DFT results

MACE-MPA-0 (machine-learned potential) gives MnZnGa4O8 (F-43m, cubic) a transverse speed of sound in a polycrystal of 3.328 km/s and an elastic Debye temperature of 498.4 K.

r2SCAN+D3(BJ)-ATM predicts that a neutral selenium-on-sulfur antisite in La4IrSe2S (P2/m, monoclinic) (supercell size: 32 atoms) has a density of states within about 0.4 eV of the Fermi level of 0.646 states/eV per atom.

r2SCAN meta-GGA predicts that the (001) surface plane of Ti5MnPt6 (Immm, orthorhombic) (film 17.6 angstroms in thickness) (remark: doubtful) has a work function of 4.43 eV.

r2SCAN+D3(BJ) predicts that lutetium incorporated on the bismuth sublattice in skippenite (Bi2Se2Te) (7.14% Lu substitution) has a calculated widest gap near the Fermi level of 1.269 eV and a calculated gap between filled and empty levels of 1.269 eV. In the lab, undoped Bi2Se2Te (alloy, R-3m) shows a band gap of 0.25 eV (ARPES at 10-80 K).

r2SCAN meta-GGA predicts that the (001) surface plane of TaIrSi (Pnma, orthorhombic) (film 10.9 angstroms in thickness) has a density of states within about 0.2 eV of the Fermi level of 0.602 states/eV per atom.

DFT-LDA predicts that a neutral missing tellurium atom (site 3 of 3) in La2SbTe3 (P4/nmm, tetragonal) (supercell size: 24 atoms) (remark: doubtful) has a density of states within about 0.4 eV of the Fermi level of 0.289 states/eV per atom.

PET-OMat-S (machine-learned potential) predicts that tantalum incorporated on the vanadium sublattice in Ti2V2GeSi (P4mm, tetragonal) (substitution level 1/8) has a substitution energy of 0.45 eV.

rev-vdW-DF2 predicts that MgCu2GeTe4 (I-42m, tetragonal) (remark: doubtful: it includes the strain energy of another functional's geometry) has an energy of formation of -0.25 eV/atom.

SCAN+rVV10 gives a neutral Ag vacancy (site 1 of 2) in Ag2CdGeTe4 (I-4) (32-atom cell, from the pure elements) (remark: doubtful: it includes the strain energy of another functional's geometry) a defect formation energy of 0.69 eV.

optPBE-vdW predicts that the (110) surface plane of LaYInGa (P4mm, tetragonal) (film 7.8 angstroms in thickness) has a density of states within about 0.2 eV of the Fermi level of 1.225 states/eV per atom.

r2SCAN+rVV10 predicts that V substituting for Mo (6-fold site) in tetragonal Mo5Si3 (I4/mcm) (5% V) has a density of states within about 0.4 eV of the Fermi level of 0.602 states/eV per atom.

r2SCAN meta-GGA gives the (10-10) surface plane of YNb2B6 (P6/mmm, hexagonal) (film 4.7 angstroms in thickness) a mean distance to the nearest neighbour of 2.014 Å, a distance between the film's outermost nuclei of 3.083 Å and a shortest distance between two atoms of 1.727 Å.

r2SCAN+SOC predicts that the (11-20) surface of CaIrGaAl (R3m) (12.8 Å film) has a density of states within about 0.2 eV of the Fermi level of 0.431 states/eV per atom.

DFT-LDA predicts that the (10-10) surface of Rh2Al3 (P-3m1) (10.8 Å film) has a work function of 4.67 eV.

optB86b-vdW predicts that rhodium incorporated on the niobium sublattice (8-fold site) in hexagonal Nb5Si3 (substitution level 1/20) has a density of states within about 0.4 eV of the Fermi level of 0.736 states/eV per atom.

r2SCAN meta-GGA gives the (11-20) surface plane of SrMgCu2Ga2 (P-3m1, trigonal) (film 4.3 angstroms in thickness) a density of states within about 0.2 eV of the Fermi level of 0.302 states/eV per atom.